1. lithium niobate-type MgTiO3: DFT-HSE06 calculated band gap 5.11 eV [measured: MgTiO3 (R-3): band gap = 3.7 eV (298 K)]
2. Li3FeO3 (space group #62): r²SCAN+U ρ_calc 2.98 g/cm³, decomposition energy (negative if stable) 34 meV per atom
3. La5O2NS4(31-5) (space group #12): DFT-r2SCAN surface energy σ 0.84 J/m^2
4. K2PdF5 (space group #123): r²SCAN+rVV10 shear modulus μ 11 GPa, Young's modulus 30 GPa
5. In2Sn3S7 (space group #11): DFT-HSE06 calculated band gap 1.08 eV
6. Li5PS (space group #123): the RPA on formation and cohesion (on r²SCAN's orbitals) energy of formation from the elements within the RPA -1.07 eV/atom, cohesive energy E_coh from ACFDT-RPA 2.97 eV/atom
7. Cu3Ti3S8 (space group R-3m), (0001) surface: DFT-r2SCAN surface energy σ 0.32 J/m^2
8. alpha-BaZn2As2 (space group #62): DFT-HSE06 calculated band gap 0.76 eV [measured: BaZn2As2 (tetragonal ThCr2Si2-type (beta), I4/mmm): band gap = 0.23 eV (ceramic, four-probe dc conductivity)]